First-principles data

crystal & space group & system & lab value & functional & remark & result \\
\hline
NiAs-type NiTe & - & - & volume 18.15 Å³/atom (diffraction) & GGA-PBEsol & - & volume 17.7 Å³ per atom \\
Al5Sb3Te3 & Pmm2 & - & - & HSE & - & lattice constant a 4.294 Å; lattice constant b 12.89 Å; lattice constant c 6.157 Å; density 4.304 g/cm³; mean distance to the nearest neighbour 2.625 Å \\
Cu3NiTi4 & P4mm & - & - & GGA-PBEsol & - & elastic constant C33 212.4 GPa; elastic constant C44 99.10 GPa; Poisson's ratio (Hill average) 0.300; longitudinal speed of sound in a polycrystal 6.048 km/s; transverse speed of sound in a polycrystal 3.235 km/s; elastic Debye temperature 450.5 K \\
MgSO4 & Pmn2_1 & - & MgSO4 (phase not stated): refractive index 1.58 (powder, filler pigment) & HSE06+BSE & - & binding energy of the lowest direct exciton 1.196 eV; refractive index at 589 nm with excitons 1.673 \\
Sc2PdAg & Fm-3m & - & - & HSE & - & volume 19.0 Å³ per atom \\
chalcopyrite SnZnP2 & - & - & band gap 1.66 eV (298 K, direct) & HSE03 & - & calculated band gap 1.52 eV \\
GaSb & P4_2/mnm & - & GaSb (cubic, F-43m): band gap 0.7 eV (300 K) & GW (G0W0 from HSE06) & - & calculated smallest direct gap 1.057 eV \\
Co2Mo & Cmcm & - & - & r²SCAN & - & density of states within about 0.2 eV of the Fermi level 1.023 states/eV per atom \\
PbCaF6 & Fm-3m & - & - & HSE & doubtful: the k-points may have missed a band edge, or a crossing of bands & calculated band gap 5.97 eV \\
Ru3LuB & Pm-3m & - & - & GGA-PBEsol & - & formation energy -0.27 eV per atom \\
ZnGeO3 & R-3c & - & - & GGA-PBEsol & - & elastic constant C33 134.2 GPa; elastic constant C44 27.60 GPa; Poisson's ratio (Hill average) 0.364; longitudinal speed of sound in a polycrystal 5.520 km/s; transverse speed of sound in a polycrystal 2.551 km/s; elastic Debye temperature 384.6 K \\
NaHSe & P2_1/m & - & - & AM05 & - & bulk modulus 18 GPa \\
2H-VSe2 & - & - & - & r2SCAN+rVV10 & - & largest spin moment on one atom 1.118 μB \\
Al3GaAsP2Sb & Cm & - & - & DFT-LDA & - & energy of mixing from GaAl3P3Sb and GaAl3As3Sb in the R3m structure 2.455 meV/atom; hole mass (harmonic mean over directions) 0.231 m_e; highest zone-centre vibration of the computed cell 409.4 cm⁻¹ \\
HfGeN2O & I4mm & - & - & GGA-PBEsol & - & shear modulus (Hill average) 33.55 GPa; Young's modulus (Hill average) 93.55 GPa; elastic constant C11 166.9 GPa; elastic constant C12 159.1 GPa; elastic constant C13 96.05 GPa; elastic constant C33 299.1 GPa \\
Fe2CdSiP & I4mm & - & - & MACE-MPA-0 (machine-learned potential) & without LO-TO splitting & highest zone-center phonon frequency 362 cm⁻¹ \\
N2S3O2 & C2/c & - & a = 16.329, b = 4.518 Å (X-ray structure determination, on the paper's own axes) & rVV10 & doubtful & lattice constant a 16.16 Å; lattice constant b 4.451 Å \\
LaRbKSbSe4 & P2/m & - & - & GGA-PBEsol & - & shear modulus (Hill average) 19.55 GPa; Young's modulus (Hill average) 49.57 GPa; Poisson's ratio (Hill average) 0.268; longitudinal speed of sound in a polycrystal 3.622 km/s; transverse speed of sound in a polycrystal 2.040 km/s \\
InTi2LaC & P4/mmm & - & - & SCAN+rVV10 & - & formation energy -0.31 eV per atom \\
Sc2Mn3Fe & R-3m & - & - & GGA-PBEsol & - & density of states within about 0.2 eV of the Fermi level 1.073 states/eV per atom; spin polarisation near the Fermi level 34.73 %; shear modulus (Hill average) 48.43 GPa; Young's modulus (Hill average) 132.8 GPa; elastic constant C11 235.0 GPa; elastic constant C12 163.8 GPa \\
Ac2NTeI & C2/m & - & - & HSE & - & calculated band gap 1.49 eV \\
Ga7P2As2Sb3 & R3m & - & - & PBE0 & - & calculated smallest direct gap 0.763 eV \\
AlBP2 & P-4m2 & -1.5% uniaxial strain along [110], other dimensions held & - & r2SCAN0 & - & calculated smallest direct gap 2.303 eV \\
Zn5Se2Te3 & I-4m2 & - & - & TM & - & formation energy -0.44 eV per atom \\